Simulation summary

Crystal, Symmetry, System, Method, Remark, Calculated bandgap energy [eV], measured
Ga₂TeSe, R-3m, +1.5% [11-20]/[1-100] shear strain, DFT-HSE06, -, 0.0, "GaTe0.5Se0.5 (alloy, monoclinic, C2/m): band gap 1.8 eV (nanostructure, photoluminescence)"
Ti₂Ta₄C₃, P3m1, -, r²SCAN+SOC, -, 0.0, -
β-KrF₂, -, P = 1.5 GPa, r²SCAN+rVV10, -, 3.1, -
LT-PtTiGe, -, "+2% uniaxial deformation along [001], cell otherwise fixed", DFT-PBEsol, -, 0.8, -
SnGe₃S₃Te, Pm, -, r²SCAN+rVV10, -, 0.6, -
β-Si₃N₄, -, uniaxial strain ∥ [11-20]: -1.5%, DFT (LDA), -, 4.1, unstrained Si3N4 (amorphous): band gap 5.0 eV (298 K)
Ta₄C, I4₁/amd, -, SOGGA, -, 0.0, -
IrLu₂MgO₆, R-3, -, PBEsol+U, -, 0.0, -
Si₃GeSn₂, I-4m2, "(001) biaxial strain, ε = +2%", DFT-HSE06, -, 0.6, -
Co₂PtTi₃, P4/mmm, -, DFT (LDA), -, 0.0, -
GaInAg₂Te₄, I-4, P = 8 GPa, DFT-HSE06, -, 1.5, "AgGa0.5In0.5Te2 (alloy, I-42d): band gap 1.12 eV (film, 295 K, optical absorption edge)"
CaLaAg2As2, P-3m1, -, WC, -, 0.0, -
TmBi2O4Br, P4/mmm, -1.5% biaxial strain in the (001) plane, PBEsol+U, "doubtful: the run may have ended in a false, metastable or unconverged electronic or spin state", 0.0, -
ScHfAu2, I4/mmm, on the lattice of ScHfIr2, DFT-PBEsol, -, 0.0, -
SiC, C2/m, -, DFT-PBEsol, doubtful: the gap is so narrow that the bands may be crossed or inverted, 0.1, "SiC (α, P63mc): band gap 2.99 eV (300 K, indirect)"
Zn₂HgCdS₄, P-42m, -, DFT (LDA), -, 0.7, -